Computed values

formula; symmetry; system; theory; remark; result; observed
potassium aluminate (KAlO2); I-42d, #122; -; HSE06 hybrid DFT; -; calculated band gap 5.90 eV; -
AgInSeS; Cc, #9; -; r²SCAN+rVV10; -; bulk modulus 52 GPa; -
NaHf3Te6; P-3m1, #164; -; rev-vdW-DF2; -; volume 28.9 Å³/atom; -
Ho2Al3; Fdd2, #43; (151) slab; r2SCAN meta-GGA; -; surface energy 1.29 J/m2; -
Sc5TaC4; C2/m, #12; along: 2 0 1; r2SCAN meta-GGA; -; "ideal tensile strength 14.8 GPa; tensile strain at the peak stress 10 %"; -
V2GaN; P6_3/mmc, #194; (10-10) slab; r2SCAN meta-GGA; -; adsorption energy of whole H2 in r2SCAN -0.32 eV; -
Ti2ON; P4/mmm; -; r2SCAN meta-GGA; the magnetic order is undecided; magnetic moment 0.00 μB/atom; -
Sr4FeO6; C2/c; (13-1) surface; r2SCAN meta-GGA; -; surface energy 0.89 J/m2; -
Y2AsO; Pmmn, #59; -; r²SCAN+rVV10; -; "elongation of the equilibrium shape 1.03; flatness of the equilibrium shape 1.23; share of the equilibrium shape on its main form of face 38 %; mean surface energy of the equilibrium shape 1.26 J/m²; formation energy of a 5 nm particle -2.298 eV per atom; sphericity of the equilibrium shape 0.94"; -
ZnGa2GeN4; Pmn21; (110) surface; DD-RSH-CAM, as a correction to r²SCAN+rVV10; -; "ionisation energy by DD-RSH-CAM 6.81 eV; electron affinity by DD-RSH-CAM 2.90 eV"; -
beta1-Mg3In; -; -; r2SCAN meta-GGA; -; magnetic moment 0.00 μB/atom; -
ZrGeSi; Cmcm, #63; no spin; r2SCAN meta-GGA; -; formation energy -0.63 eV/atom; -
Y3GaO6; Cmc2_1, #36; -; HSE06 hybrid DFT; -; volume 13.2 Å³/atom; -
Fe7Ti3O15; Cc, #9; -; r²SCAN+U; -; "largest atomic moment 3.93 μB; magnetisation 0.00 T; lead of parallel spins over the best other order -77 meV per magnetic atom"; -
CaNi2As2; I4/mmm; -; r²SCAN+rVV10; -; "density 6.33 g/cm³; energy above competing phases -23 meV/atom; cohesive energy 4.37 eV/atom; states at Fermi level 0.46 per eV per atom"; -
YBi15Zr16O56; R-3m, #166; -; r2SCAN meta-GGA; -; magnetic moment 0.00 μB/atom; -
CrBe8Sn4Si3P16; I-4, #82; -; r2SCAN meta-GGA; -; "density 3.34 g/cm³; energy above competing phases 60 meV/atom; cohesive energy 3.91 eV/atom"; -
Sc4NiIr3; I4/mmm; (116) surface; r2SCAN meta-GGA; -; work function 3.77 eV; -
MnAg20Au15; Pmm2, #25; -; r2SCAN meta-GGA; the magnetic order is undecided; magnetic moment 0.00 μB/atom; -
Ti5Rh6Al; Immm, #71; (121) slab; DFT-LDA; -; surface energy 2.39 J/m2; -
Mn6Ga2C; P4/mmm; -; r2SCAN meta-GGA; -; "largest atomic moment 3.84 μB; magnetisation 0.49 T; size of the spin polarisation at Fermi level 17 %; lead of parallel spins over the best other order -78 meV per magnetic atom"; -
BaAgP; P6_3/mmc, #194; -; DD-r²SCANH with spin-orbit coupling; -; calculated band gap 0.81 eV; -
B2 RuGa; Pm-3m; (110) surface; r²SCAN+rVV10; -; surface energy 2.22 J/m2; -
UCu2Si2; I4/mmm; -; r2SCAN meta-GGA; -; volume 15.8 Å³/atom; volume 15.75 Å³/atom (diffraction)